Computed values

1. antiperovskite PdCu₃N, +1.5% isotropic strain within the (110) plane: PBEsol cell volume per atom 11 A^3/atom
2. Ti5RuAlC3 in R3m, +2% uniaxial strain along [0001]: r²SCAN cell volume per atom 13 A^3/atom
3. copper in No. 139: PBEsol cell volume per atom 11 A^3/atom [measured: Cu (Fm-3m): volume = 11.81 Å³/atom (diffraction)]
4. VWO5 in I4mm, at 20 GPa: PBEsol cell volume per atom 14 A^3/atom
5. TiHf₂CN₂ in No. 107, +0.5% isotropic strain within the (001) plane: MACE-MPA-0 (machine-learned potential) cell volume per atom 11 A^3/atom
6. CuCoTi₂ in No. 123, +1% isotropic strain within the (100) plane: EAM (force field) cell volume per atom 14 A^3/atom
7. CsCl-type RhTi: PBE cell volume per atom 15 A^3/atom [measured: RhTi (P4/mmm): volume = 14.95 Å³/atom (diffraction)]
8. WTaC₂ in No. 123, -1.2% isotropic strain within the (001) plane: PBE cell volume per atom 10 A^3/atom
9. rock salt copper(I) bromide: r²SCAN+D3(BJ) cell volume per atom 19 A^3/atom [measured: CuBr (F-43m): volume = 23.03 Å³/atom (diffraction)]
10. NbZrHf₂O₈ in No. 115, uniaxial [110] strain of +1.5%: MACE-MPA-0 (machine-learned potential) cell volume per atom 11 A^3/atom
11. ordered PbSe₀.₅Te₀.₅ in No. 123: r²SCAN cell volume per atom 32 A^3/atom
12. NaCl in P63/mmc: PBE+D3(BJ) cell volume per atom 27 A^3/atom [measured: NaCl (Fm-3m): volume = 22.43 Å³/atom (diffraction)]
13. HgCdSeTe in No. 25, -3% isotropic strain within the (001) plane: revPBE+D3(BJ) cell volume per atom 31 A^3/atom
14. ordered Ta₀.₅Nb₀.₅N in No. 123: PBEsol cell volume per atom 10 A^3/atom
15. SnNi₂Ag in No. 25: PBE cell volume per atom 15 A^3/atom
16. titanium dioxide in No. 15: PET-OMAD-S+D3(BJ) (machine-learned potential) cell volume per atom 24 A^3/atom [measured: TiO2 (P42/mnm): volume = 10.41 Å³/atom (diffraction)]
17. Ge3Si3N8 in Pm, -0.75% biaxial strain in the (100) plane: PBE cell volume per atom 12 A^3/atom
18. TaVSe5 in Cmmm: PET-MAD-S 1.6 (machine-learned potential) cell volume per atom 37 A^3/atom
19. ZrHfS4 in R-3m: r²SCAN cell volume per atom 19 A^3/atom
20. orthorhombic NiTiSi, +1% isotropic strain within the (001) plane: CHGNet 0.3.0 (machine-learned potential) cell volume per atom 13 A^3/atom [measured: unstrained NiTiSi (Pnma): volume = 13.19 Å³/atom (diffraction)]
21. monoclinic cobalt monogermanide in No. 12, +1.6% isotropic strain within the (001) plane: PET-MAD-S 1.6 (machine-learned potential) cell volume per atom 13 A^3/atom
22. NbTa₃TiC₅ in No. 44, uniaxial [001] strain of -0.75%: PBE cell volume per atom 11 A^3/atom
23. AlGaIn₂O₆ in No. 187, uniaxial [0001] strain of +1.5%: SevenNet-0+D3(BJ) (machine-learned potential) cell volume per atom 11 A^3/atom
24. InGaAl3As5 in R3m: PBE cell volume per atom 25 A^3/atom
25. SnNi in No. 221: SevenNet-l3i5 (machine-learned potential) cell volume per atom 17 A^3/atom [measured: SnNi (P63/mmc): volume = 18.18 Å³/atom (diffraction)]
26. MnTiBa₂Sb₄ in No. 119: PBE (remark: doubtful) cell volume per atom 31 A^3/atom
27. Cs3SbAsCl9 in P3m1: PBE cell volume per atom 34 A^3/atom
28. Hg4ZnTe5 in I-4m2: AM05 cell volume per atom 35 A^3/atom
29. Co₂NiK₄O₆ in No. 12: PBE+U cell volume per atom 17 A^3/atom
30. Ca3Fe3Sb4 in Fdd2: PBE cell volume per atom 24 A^3/atom
31. PtNa₂ in No. 194: PBE cell volume per atom 22 A^3/atom
32. hexagonal cadmium telluride: PBE cell volume per atom 37 A^3/atom [measured: CdTe (F-43m): volume = 34.01 Å³/atom (diffraction)]